{"compound": "hcp iridium", "space_group": "P6₃/mmc", "system": "under biaxial strain of -2% in the (0001) plane", "method": "MEAM (force field)", "lowest q = 0 optical phonon frequency ν_opt (minus sign if imaginary) [cm^-1]": 142.4}
{"compound": "LaScNb₂O₈", "space_group": "I-4", "method": "MACE-MPA-0 (machine-learned potential)", "single-crystal elastic constant C11 [GPa]": 206.6, "single-crystal elastic constant C12 [GPa]": 126.4, "single-crystal elastic constant C13 [GPa]": 79.89, "single-crystal elastic constant C33 [GPa]": 151.9, "single-crystal elastic constant C44 [GPa]": 19.63}
{"compound": "CsTlCl₂", "space_group": "P-3m1", "method": "GGA-PBE", "single-crystal elastic constant C13 [GPa]": 10.62, "single-crystal elastic constant C33 [GPa]": 28.66, "single-crystal elastic constant C44 [GPa]": 7.75, "ν (Hill average)": 0.321, "longitudinal acoustic velocity (polycrystalline average) [km/s]": 2.306, "polycrystalline transverse sound velocity [km/s]": 1.184}
{"compound": "ZrRu3C", "space_group": "Pm-3m", "system": "at 6 GPa", "method": "GGA-PBE", "remark": "without LO-TO splitting", "highest optical phonon frequency at Γ [cm^-1]": 559}
{"compound": "B1 lithium hydride", "system": "under biaxial strain of -1% in the (111) plane", "experiment": "unstrained LiH (Fm-3m): volume 8.16 Å³/atom (diffraction)", "method": "MACE-MPA-0+D3(BJ) (machine-learned potential)", "mean atomic volume [Å^3/atom]": 7.3}
{"compound": "CuAu-ordered InGaSb2", "space_group": "P-4m2", "system": "+1% biaxial strain in the (001) plane, other dimensions held", "method": "GGA-PBE", "strain energy E_s [meV atom⁻¹]": 1.819, "mean in-plane stress (negative in compression) [GPa]": 0.846}
{"compound": "BaZn₂V₂O₈", "space_group": "P-3m1", "method": "r²SCAN", "largest on-site spin moment [μ_B]": 0.000}
{"compound": "BiSbSeTe2", "space_group": "P21/m", "system": "-2.4% uniaxial strain along [100]", "method": "PBE+D3(BJ)", "mean atomic volume [Å^3/atom]": 30.5}
{"compound": "TiSnTe₄", "space_group": "P2/m", "method": "rev-vdW-DF2", "mean atomic volume [Å^3/atom]": 29.9}
{"compound": "K2BiCPO7", "space_group": "P21/m", "system": "+4.5% uniaxial strain along [100], other dimensions held", "method": "GGA-PBEsol", "average nearest-neighbor distance [Å]": 1.709, "shortest center-to-vertex distance in the C coordination polyhedron [Å]": 1.250, "longest center-to-vertex distance in the C coordination polyhedron [Å]": 1.330}
{"compound": "Rh₃Ge", "space_group": "Pm-3m", "system": "in the unit cell of Pd₃Ge", "method": "PET-OMat-S (machine-learned potential)", "longitudinal acoustic velocity (polycrystalline average) [km/s]": 4.780, "polycrystalline transverse sound velocity [km/s]": 2.444, "Debye temperature Θ_D from the average sound velocity [K]": 329.2}
{"compound": "Ca₄Bi₂O", "space_group": "I4/mmm", "system": "+1.5% axial strain in the [001] direction", "method": "GGA-PBEsol", "remark": "without LO-TO splitting", "highest optical phonon frequency at Γ [cm^-1]": 321}
{"compound": "Mg₃S₂Te", "space_group": "P3m1", "method": "GGA-PBE", "E_f [eV per atom]": -1.19}
{"compound": "2H-silver", "method": "PET-OMAD-S (machine-learned potential)", "single-crystal elastic constant C44 [GPa]": 35.34}
{"compound": "Pb₄SSe₃", "space_group": "P-6m2", "method": "GGA-PBEsol", "remark": "doubtful", "direction-averaged optical dielectric constant": 11.57, "directionally averaged long-wavelength refractive index": 3.401}
{"compound": "NaBiHf₂O₆", "space_group": "P4/mmm", "method": "GGA-PBEsol", "mean atomic volume [Å^3/atom]": 13.4}